With MS1, we obtain for CdIn11Al12N24 [Amm2, no. 38] a largest local magnetic moment (spin contribution) of 0.231 μB.

Calculations on a (100)-oriented surface of Co2Ge3O8 [C2/m, no. 12] (thickness t = 9.5 Å) with r2SCAN+rVV10 yield a largest local magnetic moment (spin contribution) of 2.602 μB.

With r2SCAN, we obtain for the (100) surface of Li2TlMnBr6 [P-1] (10.4 Å film) a largest local magnetic moment (spin contribution) of 3.903 μB.

Calculations on a (001)-oriented surface of ferberite (FeWO4) [P2/c, no. 13] (thickness t = 9.8 Å) with r2SCAN+rVV10 yield a largest local magnetic moment (spin contribution) of 3.534 μB.

Calculations on Li3IrO4 [P-1] with PBEsol yield a largest local magnetic moment (spin contribution) of 0.800 μB.

With HSE06, we obtain for a (10-10)-oriented surface of K2AgNiBr6 [R-3, no. 148] (thickness t = 4.2 Å) a largest local magnetic moment (spin contribution) of 1.675 μB.

With LDA+U, we obtain for quadruple perovskite CaCu3Mn4O12 [Im-3] a largest local magnetic moment (spin contribution) of 3.248 μB.

Calculations on a Na_Sn center in Ruddlesden-Popper Ba2SnO4 (1 out of 5) with HSE06 (remark: doubtful: differences from other cells or methods may come from unequal k-meshes, smearings or other settings) yield a largest local magnetic moment (spin contribution) of 0.861 μB.

Calculations on the (100) surface of MnAu2Ag [I-4m2] (4.0 Å film) with PBEsol+SOC yield a largest local magnetic moment (spin contribution) of 4.156 μB and a magnitude of the largest atomic orbital magnetic moment of 0.019 μB.

Calculations on a (001)-oriented surface of MoGaO3 [C2/c, no. 15] (thickness t = 7.8 Å) with r2SCAN (remark: not the ground state; doubtful) yield a largest local magnetic moment (spin contribution) of 1.886 μB.

Calculations on Nd2O2S [P-3m1] with HSE06 yield a largest local magnetic moment (spin contribution) of 2.883 μB.

Calculations on Ca2MnAlO5 [Cm, no. 8] with HSE06 yield a largest local magnetic moment (spin contribution) of 3.478 μB.

Calculations on MgMnC2O6 [R-3, no. 148] with r2SCAN+rVV10 yield a largest local magnetic moment (spin contribution) of 4.442 μB.

With optB88-vdW, we obtain for tetragonal Sr2NiWO6 a largest local magnetic moment (spin contribution) of 1.589 μB. Experimentally, Sr2NiWO6 (I4/m) has an ordered moment of 1.9 μB (for Ni, give or take 0.2, at 1.5 K, by neutron diffraction, on a powder).

Calculations on Rb6Ag3Cr3Se2Cl16 [P1] (far pair) with PBEsol+U yield a largest local magnetic moment (spin contribution) of 3.107 μB.

With r2SCAN+rVV10, we obtain for a (010)-oriented surface of AgMnBr3 [C2/m, no. 12] (thickness t = 12.2 Å) (remark: doubtful: the result may have an error that comes from the set-up or the analysis) a largest local magnetic moment (spin contribution) of 4.619 μB.

With r2SCAN, we obtain for Mg6Cd15SbTe20 [Cm, no. 8] (remark: doubtful: the moment doesn't fit the electron count, so bands are partly filled on this k-mesh) a largest local magnetic moment (spin contribution) of 0.123 μB.

Calculations on a (0001)-oriented surface of HoH3O3 [P6_3/m, no. 176] (thickness t = 3.5 Å) with HSE06 yield a largest local magnetic moment (spin contribution) of 3.933 μB.

Calculations on Rb4CuSi2O7 [P-1, no. 2] with HLE16 yield a largest local magnetic moment (spin contribution) of 0.414 μB.

With PBEsol, we obtain for a (010)-oriented surface of LiMnF4 [P2_1/c, no. 14] (thickness t = 9.3 Å) a largest local magnetic moment (spin contribution) of 3.331 μB.

Calculations on an As_S center (next to 2 Ac, 3 Na and 1 Y) in Na2AcYS4 [P2/m, no. 10] (1 out of 16) with LDA (remark: doubtful: differences from other cells or methods may come from unequal k-meshes, smearings or other settings) yield a largest local magnetic moment (spin contribution) of 0.296 μB.

With r2SCAN+rVV10, we obtain for CaCrP2O7 [P-1, no. 2] (remark: not the ground state) a largest local magnetic moment (spin contribution) of 3.285 μB.

Calculations on a (100)-oriented surface of AgMnO2 [C2/m, no. 12] (thickness t = 10.7 Å) with HSE06 (remark: not the ground state) yield a largest local magnetic moment (spin contribution) of 3.516 μB.

Calculations on a Pb_Te^{×} center (site 1 of 2) in Pb3SSeTe [P3m1, no. 156] (36-atom supercell) with r2SCAN (remark: doubtful: differences from other cells or methods may come from unequal k-meshes, smearings or other settings) yield a largest local magnetic moment (spin contribution) of 0.588 μB.

With PBEsol, we obtain for Ag4Cd8Tl4S15Cl [Cm, no. 8] (remark: doubtful) a largest local magnetic moment (spin contribution) of 0.025 μB.

Calculations on a (11-20)-oriented surface of PbRuTeO6 [P312, no. 149] (thickness t = 10.5 Å) with r2SCAN yield a largest local magnetic moment (spin contribution) of 1.478 μB.

With PBEsol, we obtain for RbNaIrF6 [P312, no. 149] a largest local magnetic moment (spin contribution) of 0.558 μB.

Calculations on a (100)-oriented surface of trirutile-type NiTa2O6 (thickness t = 4.7 Å) with HSE12s yield a largest local magnetic moment (spin contribution) of 1.801 μB.

Calculations on Mg2CuF8 [C2/m, no. 12] with mTASK yield a largest local magnetic moment (spin contribution) of 0.595 μB.

With GAM, we obtain for a N_O center (3-fold site) in GdNbO4 [C2/c, no. 15] (1 out of 16) a largest local magnetic moment (spin contribution) of 6.765 μB.

Calculations on EuBi2O4Cl [P4/mmm] with HSE12 yield a largest local magnetic moment (spin contribution) of 5.983 μB.

Calculations on a (11-20)-oriented surface of TlNiGaF6 [P312, no. 149] (thickness t = 7.8 Å) with r2SCAN+rVV10 yield a largest local magnetic moment (spin contribution) of 1.759 μB.